DFT results

## Hf₃NbO₈ (space group P4/mmm)
PBE results
elastic stiffness c44: 64.64 GPa
Poisson's ratio (Voigt–Reuss–Hill average): 0.316
longitudinal wave speed c_L in a polycrystal: 6.361 km s⁻¹
v_t (polycrystal): 3.299 km s⁻¹
Debye temperature from elastic constants: 496.0 K

## A15 Ta₃Au (space group Pm3̄n), -0.75% isotropic strain within the (001) plane
EAM (force field) results
total energy per atom referenced to zero strain: 2.075 meV/atom
average in-plane stress (tensile positive): -2.356 GPa

## MnCoNi₄Al₄ (space group P4mm)
SevenNet-0 (machine-learned potential) results
bulk modulus K: 143 GPa

## PbRu₃O₈ (space group Cmmm), -1% isotropic strain within the (001) plane
SevenNet-0 (machine-learned potential) results
atomic volume: 12 A^3/atom

## AuCu3-type LuGa₃
PET-OMAD-S (machine-learned potential) results
bulk modulus K: 71 GPa

## ordered YTa₀.₅Nb₀.₅O₄ (space group P4̄m2), -0.5% isotropic strain within the (100) plane
PBEsol results
atomic volume: 14 A^3/atom

## rhombohedral aluminum carbide (space group R3̄m)
PET-OMAD-S (machine-learned potential) results
atomic volume: 11 A^3/atom
expt.: volume = 11.42 Å³/atom (diffraction)

## TiCoNiSi6 (space group P3m1), +2% uniaxial strain along [1-100]
PBEsol results
total energy per atom referenced to zero strain: 2.295 meV/atom
stress along the uniaxial loading direction (positive for tension): 2.978 GPa

## ordered Na₁.₅Li₀.₅ZnS₂ (space group Imm2), at 10 GPa
SevenNet-0 (machine-learned potential) results
atomic volume: 16 A^3/atom

## V₃GaO₆ (space group R3)
PW91 results
magnetization M: 0.2 μB per atom

## TaSi₄C₅ (space group R3m)
PBEsol results
E_form: -0.1 eV/atom

## ordered InAs₀.₅Sb₀.₅ (space group P4̄m2)
SCAN results
E_form: -0.2 eV/atom

## TiSiN₂O (space group Cc), under uniaxial strain of +1% in the [001] direction
HSEsol results
calculated E_gap: 3.7 eV

## NbRh₆Ge₆ (space group P6/mmm)
MACE-MPA-0 (machine-learned potential) results
bulk modulus K: 187 GPa

## CrZrCN (space group R3m), -1% isotropic strain within the (0001) plane
LDA results
remark: not the ground state
magnetization M: 0.5 μB per atom

## GeBi₃SbTe₇ (space group P3m1), -3% isotropic strain within the (0001) plane
rev-vdW-DF2 results
atomic volume: 32 A^3/atom